HgMg5Se5Te (space group P3m1, No. 156) by PET-OMat-S (machine-learned potential) => stiffness matrix element C44 12.41 GPa
BaO6SrTi2 (space group Pm, No. 6), biaxially strained by +1.6% in the (100) plane, cell otherwise fixed by vdW-DF-cx => calculated min. direct gap 2.496 eV; vs expt.: BaO6SrTi2 (alloy, Pm-3m): smallest direct gap = 3.96 eV (film, optical transmittance)